Task: estimate the BEEF-vdW result for the (010) surface of Ni3Sb2As2 [P21/c] (6.4 Å film).
Answer: work function φ 4.90 eV

Q: What does DFT-r2SCAN give for Y_Pt in In2Pt3 [#194] (sublattice concentration 1/24)?
A: The mean dopant–neighbour distance over the 11 closest atoms is 3.054 Å and the per-atom volume change ΔV/V_0 is 2.793 %.

Task: estimate the r2SCAN+SOC result for the CuPd8(110) surface [#139] (17.3 Å thick film) (remark: doubtful: it includes the strain energy of another functional's geometry).
Answer: E_surf 1.71 J/m^2

Task: estimate the DFT (LDA) result for Br substituting for Se in HfZr2S4Se2 [P-3m1] (1 in 8) (remark: doubtful).
Answer: calculated widest gap in the density of states around E_F 0.325 eV

Q: What does DFT-PBEsol give for the (001) surface of Rh8Co [I4/mmm] (7.5 Å film) (remark: not the ground state)?
A: The E_surf is 2.84 J/m^2.

Task: estimate the DFT-r2SCAN result for CsO4Br [#141].
Answer: CBM effective mass 0.69 mₑ

Task: estimate the r2SCAN+D3(BJ) result for As10Te3 [R-3m].
Answer: cell length a 3.857 Å and c 72.08 Å

Task: estimate the DFT-r2SCAN result for tetragonal V2ZnO4 (remark: not the ground state).
Answer: D(E) averaged from about 0.4 eV below to about 0.4 eV above E_F 0.510 states/eV per atom, DOS spin polarization near E_F 99.72 % and maximum spin magnetic moment on a single atom 1.641 μ_B
When it is measured, the ordered moment is 0.65 μB (for V, 1.8 K, neutron powder diffraction).

Q: What does DFT-HSE06 give for SnAg2BeTe4 [#121] (remark: doubtful: it includes the strain energy of another functional's geometry)?
A: The E_f is -0.26 eV per atom.

Q: What does DFT-PBEsol give for Au_Si (site 2 of 2) in α-strontium metasilicate (sublattice concentration 1/6)?
A: The substitution energy E_sub is 11.13 eV.

Task: estimate the DFT-HSE06 result for Ru substituting for Fe in ScFeIn5 [Pmmm] (1 in 4).
Answer: D(E) averaged from about 0.4 eV below to about 0.4 eV above E_F 0.335 states/eV per atom, DOS spin polarization near E_F -6.19 %, total spin moment m_s of the cell 3.004 μ_B and maximum spin magnetic moment on a single atom 2.999 μ_B

Q: What does rVV10 give for a sheet of InGa5TeSe5 [Cm] (2 layers) (remark: doubtful)?
A: The IP is 5.37 eV.

Task: estimate the DFT-HSE06 result for neutral V_Sb (site 5 of 5) in In6AsSb5 [#5] (36-atom host supercell).
Answer: calculated E_gap (HOMO-LUMO) 0.000 eV

Task: estimate the BEEF-vdW result for BaCaAs2 [P-6m2].
Answer: elastic stiffness c44 23.68 GPa, Poisson's ratio (Voigt–Reuss–Hill average) 0.249, longitudinal wave speed c_L in a polycrystal 3.997 km/s, polycrystalline transverse sound velocity 2.311 km/s and Θ_D (elastic) 239.7 K

Q: What does DFT-r2SCAN give for Te_S (site 1 of 2) in Pb5S3Se2 [#69] (sublattice concentration 1/9)?
A: The cell length a is 6.092 Å, the length of lattice vector b is 6.124 Å, the c is 30.43 Å, the mean dopant–neighbour distance over the 6 closest atoms is 3.141 Å and the per-atom volume change ΔV/V_0 is 1.982 %.

Task: estimate the DFT-PBEsol result for the ZnCu2Au(100) surface [#119] (3.8 Å thick film).
Answer: work function φ 4.71 eV

Q: What does BEEF-vdW give for the (001) surface of MnCoPt2Ni2 [P2/m] (12.7 Å film)?
A: The D(E) averaged from about 0.2 eV below to about 0.2 eV above E_F is 0.836 states/eV per atom, the DOS spin polarization near E_F is -31.29 % and the maximum spin magnetic moment on a single atom is 3.533 μ_B.

Q: What does r2SCAN+rVV10 give for the Pd2Pt3Fe4(001) surface [#12] (15.3 Å thick film)?
A: The D(E) averaged from about 0.2 eV below to about 0.2 eV above E_F is 0.673 states/eV per atom, the DOS spin polarization near E_F is -59.76 % and the maximum spin magnetic moment on a single atom is 3.476 μ_B.

Task: estimate the DFT-HSE06 result for the Pd7ScGe2(100) surface [#139] (6.0 Å thick film) (remark: doubtful: it includes the strain energy of another functional's geometry).
Answer: E_surf 1.39 J/m^2

Task: estimate the OFR2 result for RhFe7 [#229].
Answer: D(E) averaged from about 0.4 eV below to about 0.4 eV above E_F 0.859 states/eV per atom, DOS spin polarization near E_F -8.22 % and maximum spin magnetic moment on a single atom 2.677 μ_B

Task: estimate the DFT-PBEsol result for AlNiRuMn [#216].
Answer: D(E) averaged from about 0.4 eV below to about 0.4 eV above E_F 0.711 states/eV per atom, DOS spin polarization near E_F 55.35 % and maximum spin magnetic moment on a single atom 3.108 μ_B

Task: estimate the DFT (LDA) result for Ge substituting for Bi in Ba3BiO [Pm-3m] (1 in 8) (remark: doubtful: it includes the strain energy of another functional's geometry).
Answer: substitution energy E_sub 0.73 eV

Q: What does DFT-PBEsol give for Ag_Bi in BiInAu4Sb2 [#139] (sublattice concentration 1/4) (remark: doubtful)?
A: The substitution energy E_sub is 0.66 eV.

Q: What does DFT-HSE06 give for the GaZnIr(10-10) surface [#189] (14.4 Å thick film)?
A: The D(E) averaged from about 0.2 eV below to about 0.2 eV above E_F is 0.319 states/eV per atom.

Task: estimate the DFT-PBEsol result for AgSbH5F [#107].
Answer: E_f -0.04 eV per atom

Task: estimate the rev-vdW-DF2 result for Sb2SeTe2 [#10].
Answer: E_f -0.15 eV per atom

Q: What does DFT-HSE06 give for CsRbH2Cl4 [I422]?
A: The E_f is -1.35 eV per atom.

Q: What does DFT-r2SCAN give for Si_Ga in TlSe-type GaInTe2 [#140] (sublattice concentration 1/8)?
A: The cell length a is 8.624 Å, the c is 6.696 Å, the mean dopant–neighbour distance over the 4 closest atoms is 2.557 Å and the per-atom volume change ΔV/V_0 is 0.537 %.

Q: What does DFT (LDA) give for neutral P_Ga (next to 1 N) in Al2Ga2NP3 [#156] (32-atom supercell, elemental reference states) (remark: doubtful: it includes the strain energy of another functional's geometry)?
A: The defect formation enthalpy ΔH_f is 1.70 eV.

Task: estimate the DFT-HSE06 result for Pd_Ag in AgCa2O6I [#146] (sublattice concentration 1/4).
Answer: calculated E_gap (HOMO-LUMO) 1.718 eV, total spin moment m_s of the cell 1 μ_B and maximum spin magnetic moment on a single atom 0.831 μ_B

Q: What does DFT-HSE06 give for ZnCu2O3 [#59] (remark: doubtful: it includes the strain energy of another functional's geometry)?
A: The E_f is -0.71 eV per atom.

Task: estimate the PET-OMAD-S (machine-learned potential) result for Al3Hf2Sc [#74].
Answer: bulk modulus 96 GPa